According to LDA, AlB₃N₄ (space group Pmm2) has an atomic volume of 9.7 Å3/atom. According to LDA, FeMnSe₂ (space group P4̄m2) has a DOS within ~0.2 eV of EF of 0.880 states/eV per atom, a Fermi velocity averaged over the Fermi surface of 2.143 10⁵ m/s, an electron spin polarization in an energy window around EF of -32.00 % and a highest spin magnetic moment among all atomic sites of 1.154 μB. At the PET-OMat-S (machine-learned potential) level, Ni₃Sc (space group Pm3̄m) (in the ScPt₃ lattice) shows a longitudinal sound speed in the polycrystalline material of 3.716 km/s, an isotropic aggregate VS of 2.414 km/s and a ΘD (elastic) of 312.5 K. At the PBEsol level, Al₃Ga₂InN₆ (space group P3m1) ([0001] axis strained uniaxially by -1%) shows an average Poisson strain of 0.232 %. According to PBEsol+D3(BJ), Ga2SeS (space group P63mc) (-0.5% biaxial strain in the (0001) plane) has an atomic volume of 21.8 Å3/atom. Measurements on GaAs (F-43m) find a Debye temperature of 363 K (single crystal, 300 K, calorimetric). According to LDA, wurtzite GaAs (space group P63mc) has a ΘD (elastic) of 337.3 K. According to Stillinger-Weber (force field), Zn₃SeTe₂ (space group I4̄m2) has a Voigt–Reuss–Hill shear modulus of 27.22 GPa, a modulus of elasticity (Hill average) of 71.87 GPa, an elastic constant C11 of 108.9 GPa, an elastic constant C12 of 42.89 GPa, an elastic constant C13 of 51.54 GPa and an elastic constant C33 of 90.74 GPa. According to PBE, SnGeSeTe (space group R3m) (under biaxial strain of +1% in the (112̄0) plane, other dimensions fixed) (remark: doubtful) has a harmonic average of the effective mass of holes over crystal directions of 0.158 m₀. Experimentally, ZnS (16-layer polytype, P63mc) has a volume of 19.78 Å³/atom (diffraction). At the revPBE level, rock-salt zinc sulfide (space group Fm3̄m) shows an atomic volume of 16.9 Å3/atom. According to MACE-MPA-0+D3(BJ) (machine-learned potential), As4S3Te3 (space group R3m) (remark: without LO-TO splitting) has a maximum zone-center phonon frequency (no LO-TO splitting) of 279 cm⁻¹. According to SCAN, Ti2MoPt (space group Fm-3m) (remark: doubtful) has a DOS within ~0.2 eV of EF of 0.263 states/eV per atom. According to PET-OMAD-S (machine-learned potential), PbCdSSe (space group R3m) ((112̄0) in-plane biaxial strain of +1%) has a strain energy of 1.310 meV atom⁻¹ and an average in-plane stress (tensile positive) of 0.854 GPa. According to r2SCAN+SOC, HgCdO₂ (space group P4/mmm) (uniaxially strained by +2.25% along [100], zero transverse strain) has a DOS within ~0.2 eV of EF of 0.141 states/eV per atom. According to MS2, BiSbS₃ (space group Immm) (remark: doubtful: it includes the strain energy of another functional's geometry) has a heat of formation of 0.02 eV per atom. According to LDA, TaNbC2 (space group P-6m2) (at 5 GPa, started as P-6m2) has an atomic volume of 12.5 Å3/atom. At the PBE+U level, Cr₄Sr₂O₉F₂ (space group C2/m) shows a net magnetic moment μ of 0.47 μ_B/atom.